cubic CsO4Cl (space group F-43m) / GGA-PBE / average volume per atom: 22.2 Å³ per atom; vs expt.: volume = 21.01 Å³/atom (diffraction)